## LiMgAlO3 [#44]
GGA-PBEsol results
E_f: -2.79 eV atom⁻¹

## Zn4Hg2Se4TeS [#8]
Stillinger-Weber (force field) results
remark: without LO-TO splitting
highest-frequency Γ mode without LO–TO splitting: 411 cm⁻¹

## CaMn2As2 [#11]
r²SCAN results
remark: doubtful
lowest optical phonon frequency at Γ (imaginary shown as negative): 80.63 cm⁻¹

## HfWN [#157]
GGA-PBEsol results
electrical resistivity at 300 K: 34.6 micro-ohm cm

## ZrV3C4 [Pm-3m]
GFN1-xTB (tight binding) results
remark: without LO-TO splitting
highest-frequency Γ mode without LO–TO splitting: 903 cm⁻¹

## Ba2CaS3 [#164]
HSE06 results
remark: doubtful: it includes the strain energy of another functional's geometry
E_f: -2.26 eV atom⁻¹

## LiCd2GaTe4 [#121], at a pressure of 1.5 GPa
GGA-PBEsol results
lowest optical phonon frequency at Γ (imaginary shown as negative): 34.57 cm⁻¹
direction-averaged optical dielectric constant: 8.094
n_∞ (orientational average): 2.845

## Ba2CaNbSe6 [#12]
HSE12s results
electronic DOS in a window of about ±0.2 eV centered on the Fermi energy: 0.278 states/eV per atom

## KRbRuO2Cl4 [#119]
vdW-DF-cx results
remark: doubtful: the cell and its end members may not have kept one structure
mixing enthalpy with respect to I4/mmm Rb2RuO2Cl4 and I4/mmm K2RuO2Cl4: 2.167 meV atom⁻¹

## Na2AgTlBr5Cl [#1]
r²SCAN+SOC results
mixing enthalpy with respect to R3 Na2AgTlCl6 and R3 Na2AgTlBr6: 2.341 meV atom⁻¹

## MgRh3B [#221]
MACE-MPA-0 (machine-learned potential) results
compression modulus: 170 GPa

## Ge5Si3 [#38]
LDA results
V/N: 20.9 Å³/atom

## SO2 [#19]
rVV10 results
remark: without LO-TO splitting
highest-frequency Γ mode without LO–TO splitting: 1237 cm⁻¹
observed: SO2 (Aea2): highest zone-centre phonon = 1322 cm⁻¹ (infrared absorption)

## CdCN2 [#166], -0.75% [11-20] uniaxial strain
r²SCAN+rVV10 results
V/N: 13.0 Å³/atom
observed: unstrained CdCN2 (R-3m): volume = 13.10 Å³/atom (diffraction)

## FePtNi10 [#12], -0.8% [010] uniaxial strain
EAM (force field) results
remark: without LO-TO splitting
highest-frequency Γ mode without LO–TO splitting: 317 cm⁻¹

## La4Au3Zn [#123], at a pressure of 8 GPa
MS-PBEl results
calculated band-gap energy: 0.00 eV

## KSbTe2 [#166]
r²SCAN results
E_f: -0.61 eV atom⁻¹

## LaInO3 [#194], biaxially strained by +1.2% in the (0001) plane
mTASK results
calculated band-gap energy: 3.80 eV

## YAg3P [#99]
WC results
electronic DOS in a window of about ±0.2 eV centered on the Fermi energy: 0.371 states/eV per atom

## MnZn3Te4 [#111], biaxially strained by +0.8% in the (110) plane
LDA results
net magnetic moment μ: 0.00 μ_B/atom

## Sc2CS [#160], biaxially strained by +1% in the (0001) plane
r²SCAN results
remark: without LO-TO splitting
highest-frequency Γ mode without LO–TO splitting: 537 cm⁻¹

## AuCu2PS4 [I-42m]
LDA results
conduction-band effective mass: 0.18 m₀

## TiNi5 [#65], -1% [001] uniaxial strain
MACE-MPA-0 (machine-learned potential) results
lowest optical phonon frequency at Γ (imaginary shown as negative): 148.2 cm⁻¹

## SrMg2P2 [#164]
LAK results
calculated band-gap energy: 2.12 eV